Formula; Space group; Case; experiment; Theory; Remark; Highest Γ-point phonon frequency [cm⁻¹]
wurtzite BP; -; biaxially strained by +2.25% in the (11-20) plane; unstrained BP (zinc blende, F-43m): highest zone-centre phonon 794 cm⁻¹ (300 K, Raman scattering); PBEsol; without LO-TO splitting; 792
ordered AlP0.6As0.4; Imm2, no. 44; -; -; PBEsol; without LO-TO splitting; 437
PtSSe; R-3m, no. 166; -; -; rev-vdW-DF2; without LO-TO splitting; 331
Mg3RbKGeP4; P2, no. 3; uniaxial strain ∥ [001]: -1.2%; -; PBEsol; without LO-TO splitting; 374
Sc2AuAl; P4/mmm; -; -; vdW-DF2; without LO-TO splitting; 250
Pt3CuMo4; Amm2, no. 38; -; -; PBEsol; without LO-TO splitting; 256
quartz (SiO2); P3_221, no. 154; -; highest zone-centre phonon 1157 cm⁻¹ (1.5 K, infrared reflectivity fit); r²SCAN; without LO-TO splitting; 1162
GaFeGe; F-43m, no. 216; -; -; LDA; without LO-TO splitting; 230
ordered InP0.8Sb0.2; I-4m2, no. 119; (001) biaxial strain, ε∥ = -3%, ε⊥ = 0; -; PBEsol; without LO-TO splitting; 341
ZrCdF6; Fm-3m, no. 225; at 16 GPa; -; r²SCAN; without LO-TO splitting; 795
AgCuAl4; P4/mmm; -; -; HSE06; without LO-TO splitting; 303
Al4InCuY; P4/mmm, no. 123; -; -; SevenNet-l3i5 (machine-learned potential); without LO-TO splitting; 308